First-principles data

LaYCu4Si4 (space group Cmmm) by optB88-vdW → calculated E_gap 0.00 eV
Na2ZnSnSe4 (space group I-42m) by DFT-LDA → calculated E_gap 1.26 eV
RhSn2 (space group Cmce), [100] axis strained uniaxially by -2% by HSE12 → calculated E_gap 0.00 eV [experiment: unstrained RhSn2 (C16, I4/mcm): band gap = 0 eV (a metal, no gap)]
copper gallium oxide (space group Pna2_1) by TASK → calculated E_gap 0.18 eV [experiment: band gap = 1.47 eV (powder, diffuse reflectance absorption edge)]
FeCo2Rh (space group Pmm2) by DFT-LDA (remark: not the ground state) → calculated E_gap 0.00 eV
Pb2Sn2MgCdS6 (space group C2) by optB88-vdW → calculated E_gap 0.47 eV
Pb3CdSSe3 (space group Imm2) by HSE06 hybrid DFT → calculated E_gap 1.34 eV
PbZrPI (space group R3m) by HSE06 hybrid DFT → calculated E_gap 0.00 eV
CSe2 (space group P42/mnm) by HSE06+D3 (remark: doubtful: it relaxed to a cell whose proportions differ from the given one's by over 8%) → calculated E_gap 3.26 eV
TaMoV2GeSi (space group Pm), using the ZrTaV2GeSi cell parameters by DFT (PBEsol) → calculated E_gap 0.00 eV
zinc-blende SiGe by DFT-LDA → calculated E_gap 0.44 eV [experiment: Si0.5Ge0.5 (alloy, amorphous): optical gap = 1.43 eV (film, hydrogenated a-Si,Ge:H, about 50 at.% Ge, magnetron sputtered, Tauc plot)]
Ba2SrUO6 (space group Fm-3m) by mTASK → calculated E_gap 2.86 eV
ZnPbO3 (space group R3c), using the ZnMoO3 cell parameters by HSE06 hybrid DFT → calculated E_gap 1.36 eV
In5Al2P5As2 (space group Imm2) by HSE06 hybrid DFT → calculated E_gap 1.54 eV
Mg2HgZnTe4 (space group Cm) by DSH → calculated E_gap 2.06 eV
NbCo6Ti5 (space group Cmmm), pressure: 4 GPa by PBEsol+DMFT → calculated E_gap 0.00 eV